First-principles data

Formula & Symmetry & System & Functional & Remark & Result & lab value \\
\hline
tetragonal CuPt$_{5}$P & P4/mmm & -0.75% equibiaxial strain in (001) & DFT (PBEsol) & - & mean density of states in a window of roughly ±0.2 eV centred on E$_{F}$ 0.744 states/eV per atom; energy difference ΔE with respect to the unstrained lattice 1.727 meV per atom; mean in-plane stress σ$_{∥}$ (positive = tensile) -2.688 GPa & - \\
orthorhombic Ga$_{2}$Zn$_{3}$Ni$_{3}$ & Pmmm & - & MACE-MPA-0 (machine-learned potential) & - & shear modulus (VRH average) 41.34 GPa; aggregate Young's modulus Y (VRH) 112.0 GPa; Poisson's ratio (Hill) 0.354; speed of sound (longitudinal, polycrystalline) 4.706 km s⁻¹; transverse sound velocity v$_{t}$ of the polycrystalline aggregate 2.236 km s⁻¹; Debye temperature from elastic constants 319.8 K & - \\
Sr2CdZnO2Te2 & P3m1 & - & LAK & - & average volume per atom 25.8 A^3/atom & - \\
ClI & P21/c & - & HSE06+D3(BJ) & - & theoretical band gap 0.00 eV & - \\
rhombohedral ordered Ge$_{1.5}$Si$_{1.5}$C$_{2}$ & R3m & - & SevenNet-l3i5 (machine-learned potential) & - & average volume per atom 12.4 A^3/atom & - \\
triclinic IBr$_{3}$ & P$\bar{1}$ & keeping the ICl$_{3}$ lattice & rev-vdW-DF2 & - & theoretical band gap 0.64 eV & - \\
Zn2BeCd3Se6 & P3m1 & - & HSE06 hybrid DFT & - & theoretical direct gap E$_{g}$,dir 1.752 eV; m$_{h}$* (harmonic average over directions) 0.380 m₀ & - \\
tetragonal Pt$_{4}$Sc$_{5}$Si & P4/mmm & - & AM05 & doubtful & mean density of states in a window of roughly ±0.2 eV centred on E$_{F}$ 0.556 states/eV per atom & - \\
trigonal Nb$_{3}$ScC$_{2}$P$_{2}$ & P3m1 & +1% [1$\bar{1}$00] uniaxial strain & PBEsol+DMFT & - & theoretical band gap 0.00 eV & - \\
monoclinic Ga$_{7}$P$_{2}$As$_{3}$Sb$_{2}$ & Cm & - & r2SCAN meta-GGA & - & cell parameter a 29.00 Å; lattice parameter b 4.060 Å; cell parameter along the c axis 5.727 Å; ρ 5.116 g cm⁻³; average nearest-neighbor distance 2.442 Å; angle β between the conventional lattice vectors a and c 101.4 deg & - \\
orthorhombic Sn$_{3}$Pd$_{2}$Ni$_{2}$ & Amm2 & keeping the Ni$_{2}$Cu$_{2}$Sn$_{3}$ lattice & vdW-DF2 & - & mean density of states in a window of roughly ±0.2 eV centred on E$_{F}$ 0.605 states/eV per atom & - \\
orthorhombic Li$_{2}$Na$_{2}$AgRb$_{3}$Te$_{4}$ & Fmm2 & - & HSE06 hybrid DFT & - & theoretical direct gap E$_{g}$,dir 1.719 eV; m$_{h}$* (harmonic average over directions) 0.684 m₀ & - \\
orthorhombic CuCo$_{5}$Ti$_{6}$ & Immm & - & EAM (force field) & without LO-TO splitting & highest phonon wavenumber at q = 0 (without LO–TO splitting) 299 cm⁻¹ & - \\
monoclinic Ga$_{4}$CaO$_{7}$ & C2/c & - & r2SCAN meta-GGA & - & m$_{e}$* 0.37 m₀ & - \\
monoclinic TiSb$_{3}$P & Pm & +2% [010] uniaxial strain & DFT-LDA & - & mean density of states in a window of roughly ±0.2 eV centred on E$_{F}$ 0.699 states/eV per atom; uniaxial stress (tension positive) 1.609 GPa & - \\
triclinic C$_{2}$H$_{6}$N$_{10}$O$_{2}$ & P$\bar{1}$ & - & rVV10 & doubtful & m$_{h}$* (harmonic average over directions) 3.763 m₀ & - \\
Sn7S2Se2Te3 & R-3m & -1.2% biaxial strain in the (0001) plane & PET-OMat-S (machine-learned potential) & - & average volume per atom 28.7 A^3/atom & - \\
tetragonal BiIn & P4/nmm & +1.6% equibiaxial strain in (110) & PET-MAD-S 1.6 (machine-learned potential) & doubtful: it relaxed to a cell whose proportions differ from the given one's by over 8% & average volume per atom 32.3 A^3/atom & unstrained BiIn (P4/nmm): volume 29.88 Å³/atom (diffraction) \\
tetragonal MgCu$_{2}$Au & I$\bar{4}$m2 & - & DFT (PBEsol) & - & average volume per atom 14.2 A^3/atom & - \\
hexagonal Ag$_{2}$Ca & P6/mmm & - & PBEsol+D3(BJ) & doubtful: it relaxed to a cell whose proportions differ from the given one's by over 8% & Debye temperature from elastic constants 234.2 K & - \\
KNaSrCaI6 & R3 & +1% uniaxial strain along [11-20] & HSE06 hybrid DFT & - & theoretical direct gap E$_{g}$,dir 5.177 eV & - \\
orthorhombic InPd$_{5}$ & Cmmm & - & r2SCAN meta-GGA & - & mean density of states in a window of roughly ±0.2 eV centred on E$_{F}$ 0.845 states/eV per atom & - \\
cubic CoTi$_{7}$ & Pm$\bar{3}$ & - & RPA@r2SCAN & - & E$_{f}$ 0.10 eV atom⁻¹ & - \\
rhombohedral SnMg$_{4}$Se$_{5}$ & R$\bar{3}$m & [0001], [11$\bar{2}$0] shear strain component = +3.38% & HSE06 hybrid DFT & - & theoretical band gap 1.34 eV & - \\
CsKTl2Se4 & I422 & I422 order with 33% unlike pairs & r2SCAN+rVV10 & doubtful: it includes the strain energy of another functional's geometry & E − E(I422 order, 100% unlike pairs) -6.147 meV per atom & - \\
tetragonal FeIrScB$_{2}$ & I$\bar{4}$m2 & - & HSE06 hybrid DFT & - & average volume per atom 11.5 A^3/atom & - \\
orthorhombic BiIn$_{4}$Ag$_{2}$SbS$_{4}$ & C222 & - & HSE06 hybrid DFT & - & theoretical band gap 0.00 eV & - \\
RhMn & Pm-3m & - & DFT-LDA & - & stiffness matrix element C12 184.1 GPa; stiffness matrix element C44 132.7 GPa; maximum spin magnetic moment on a single atom 3.185 μB; Poisson's ratio (Hill) 0.308; speed of sound (longitudinal, polycrystalline) 5.972 km s⁻¹; transverse sound velocity v$_{t}$ of the polycrystalline aggregate 3.146 km s⁻¹ & RhMn (tetragonal CuAu (L1_0) type, P4/mmm): ordered moment 2.3 μB (for Mn, 77 K, neutron diffraction) \\
hexagonal PdPt$_{2}$La$_{3}$Mg$_{3}$ & P$\bar{6}$2m & biaxially strained by +1% in the (0001) plane, cell otherwise fixed & SCAN & - & mean density of states in a window of roughly ±0.2 eV centred on E$_{F}$ 0.748 states/eV per atom & - \\
tetragonal CdAs$_{2}$ & I4$_{1}$22 & +0.8% equibiaxial strain in (100) & DFT (PBEsol) & - & energy difference ΔE with respect to the unstrained lattice 0.490 meV per atom; mean in-plane stress σ$_{∥}$ (positive = tensile) 0.425 GPa & - \\
monoclinic GaIn$_{2}$Sb$_{3}$ & C2/c & - & r2SCAN meta-GGA & - & average volume per atom 26.7 A^3/atom & - \\
Sr4Ni3PdIn4 & Pm & +2% biaxial strain in the (010) plane & r2SCAN meta-GGA & doubtful & energy difference ΔE with respect to the unstrained lattice 3.533 meV per atom & - \\